DFT results

Formula & Space group & Functional & Remark & Result & experimental value \\
\hline
CrMoO4 & C2/m, #12 & r2SCAN & - & theoretical least direct gap 0.96 eV & - \\
BiPdO2Br & Cmcm, #63 & r2SCANh & - & theoretical least direct gap 2.27 eV; density 7.62 g/cm³; energy above competing phases 131 meV/atom & - \\
Al4O5Cl2 & Immm, #71 & HSE06+D3 & - & theoretical least direct gap 5.92 eV; density 3.34 g/cm³; energy above competing phases 95 meV/atom & - \\
monoclinic germanium phosphide & - & HSE06 & - & theoretical least direct gap 1.34 eV & band gap 0.9 eV \\
cesium strontium chloride & Imma, #74 & PBE & - & theoretical least direct gap 5.22 eV & - \\
rubidium lead fluoride & Pmmn, #59 & HSE06 & - & theoretical least direct gap 5.33 eV & - \\
monoclinic bismuth manganite & C2/c, #15 & HSE06 & - & theoretical least direct gap 2.45 eV; density 8.28 g/cm³ & band gap 0.9 eV (monoclinic distorted perovskite, powder, soft X-ray emission and absorption); BiMnO3 (perovskite): density 8.43 g/cm³ (from unit-cell volume) \\
hieratite (potassium hexafluorosilicate) & - & HSE06 & - & theoretical least direct gap 9.59 eV; density 2.66 g/cm³; energy above competing phases -64 meV/atom & optical gap 9.6 eV (powder, 7.3 K, exciton peak in synchrotron VUV luminescence excitation spectrum), density 2.665 g/cm³ (hieratite, synthetic) \\
Rb2LiLuF6 & P6_3mc, #186 & HSE06 & - & theoretical least direct gap 8.59 eV; density 4.66 g/cm³; energy above competing phases 29 meV/atom & - \\
CsWOF5 & Cm, #8 & HSE06 & - & theoretical least direct gap 6.06 eV & - \\
RbSrF3 & Pnma & HSE06 & - & theoretical least direct gap 8.37 eV & - \\
CsCr5Te4S4 & C2/m, #12 & PBE & - & theoretical least direct gap 0.44 eV & - \\
LiCoSiO4 & Imma, #74 & r2SCAN & - & theoretical least direct gap 2.21 eV & - \\
IrOsSbTe3 & P21 & HSE06 & - & theoretical least direct gap 1.18 eV & - \\
RbScHfO4 & P2_1/m, #11 & HSE06 & - & theoretical least direct gap 5.78 eV; density 5.22 g/cm³; energy above competing phases -13 meV/atom & - \\
Mg2OsH6 & Fm-3m, #225 & HSE06 & - & theoretical least direct gap 4.66 eV & - \\
Ga3Al2As5 & C2, #5 & HSE06 & - & theoretical least direct gap 1.97 eV & Al0.40Ga0.60As (alloy, F-43m): band gap 1.92 eV (film, 296 K, band-edge photoluminescence peak energy, composition by AES) \\
PdF2 & Pa-3 & r2SCAN & - & theoretical least direct gap 1.43 eV & - \\
PdVF7 & P-1, #2 & r2SCAN+U & - & theoretical least direct gap 0.74 eV & - \\
NaMo2F7 & Fm-3m, #225 & HSE06 & - & theoretical least direct gap 3.33 eV; density 4.27 g/cm³ & - \\
LiPrTiO4 & P4/nmm, #129 & HSE06 & 4f levels left out & theoretical least direct gap 4.16 eV & - \\
BaMgPoTe & I2_12_12_1, #24 & HSEsol & - & theoretical least direct gap 1.85 eV; density 5.54 g/cm³; energy above competing phases 121 meV/atom & - \\
PHI2 & P-1 & HSE06 & - & theoretical least direct gap 2.69 eV & - \\
CaMgGe & Pnma & HSE06 & - & theoretical least direct gap 0.37 eV; density 3.25 g/cm³; energy above competing phases -129 meV/atom & - \\
Ba2AgSb & Fm-3m, #225 & HSE06 & - & theoretical least direct gap 0.90 eV & - \\
Rb3Nb(O2)4 & I-42m & HSE06 & - & theoretical least direct gap 4.81 eV & - \\
K4BeP2 & R-3m & HSE06 & - & theoretical least direct gap 1.85 eV; density 1.67 g/cm³; energy above competing phases -77 meV/atom & - \\
Cs2KBiF6 & Fm-3m, #225 & HSE06 & - & theoretical least direct gap 6.44 eV; density 4.59 g/cm³ & - \\
vacancy-ordered double perovskite rubidium hexachlorotellurate & - & PBE & - & theoretical least direct gap 2.84 eV & - \\
Al3B2P3O12(PO4)2 & I-4, #82 & HSE06 & - & theoretical least direct gap 7.95 eV & - \\
CuAlGeSe4 & I-4, #82 & r2SCANh & - & theoretical least direct gap 2.10 eV; density 4.87 g/cm³; energy above competing phases -1 meV/atom & CuAlGeSe4 (tetragonal): density 4.76 g/cm³ (X-ray density) \\
Au2O(SO4) & Cmme & HSE06 & - & theoretical least direct gap 1.64 eV & - \\